Q: What does r²SCAN give for Au_Zn in zincblende ZnS (F-43m) (12.5% Au-doped)?
A: The calculated max. energy gap near EF is 1.847 eV and the calculated HOMO-LUMO gap is 0.000 eV.
Experimentally, undoped ZnS (sphalerite, F-43m) has a band gap of 3.6 eV.

Task: estimate the LDA result for I_Br⁰ in Rb2TiBrI5 (I4mm) (calculated in a cell of 36 atoms).
Answer: calculated max. energy gap near EF 0.699 eV and calculated HOMO-LUMO gap 0.699 eV

Q: What does HSE give for V_O⁰ (site 9 of 10) in ordered Ta0.5Nb1.5O5 (P1) (calculated in a cell of 28 atoms)?
A: The calculated max. energy gap near EF is 2.069 eV and the calculated HOMO-LUMO gap is 1.324 eV.

Q: What does sX-LDA give for V_Cd⁰ (site 4 of 6) in ordered Mg0.25Cd0.75S0.75Te0.25 (Cm) (calculated in a cell of 32 atoms)?
A: The calculated max. energy gap near EF is 1.475 eV and the calculated HOMO-LUMO gap is 1.475 eV.

Task: estimate the MGGAC result for a substitutional B impurity at the Zn site in zincblende zinc(II) selenide (F-43m) (sublattice concentration 1/16).
Answer: calculated max. energy gap near EF 2.542 eV and calculated HOMO-LUMO gap 0.000 eV
When undoped ZnSe (F-43m) is measured, the band gap is 2.69 eV.

Task: estimate the DD-PBE0 result for As_S (site 6 of 8) in ordered Cd0.125Zn0.875S (Pm) (on 1 of 16 sublattice sites) (remark: doubtful: differences from other cells or methods may come from unequal k-meshes, smearings or other settings).
Answer: calculated max. energy gap near EF 1.338 eV

Task: estimate the HSE result for Pt substituting for Ni in NiC2N2S2 (C2/m) (1 in 4).
Answer: calculated max. energy gap near EF 2.345 eV, calculated HOMO-LUMO gap 2.345 eV, total spin moment per cell 6 Bohr magnetons and largest on-site spin moment 1.578 Bohr magnetons
As measured, undoped NiC2N2S2 (C2/m) has a band gap of 2.5 eV (powder, diffuse reflectance).

Task: estimate the HLE17 result for ordered AgAlS1.5Se0.5 (C2).
Answer: calculated max. energy gap near EF 2.869 eV and calculated HOMO-LUMO gap 2.869 eV

Q: What does HSE give for Sc_Hf (8-fold site) in Hf3GeO8 (I-42m) (on 1 of 12 sublattice sites)?
A: The calculated max. energy gap near EF is 6.054 eV and the calculated HOMO-LUMO gap is 0.000 eV.

Task: estimate the rVV10+U result for P_O (site 1 of 2) in Na5PuO6 (C2/m) (on 1 of 18 sublattice sites) (remark: doubtful).
Answer: calculated max. energy gap near EF 0.642 eV

Q: What does GGA-PBEsol give for KAg3ZrSe4 (P-43m)?
A: The calculated max. energy gap near EF is 1.100 eV and the calculated HOMO-LUMO gap is 1.100 eV.

Q: What does GGA-PBEsol give for Se_N in Y2CN2O2 (P-3m1) (on 1 of 18 sublattice sites)?
A: The calculated max. energy gap near EF is 3.344 eV and the calculated HOMO-LUMO gap is 0.000 eV.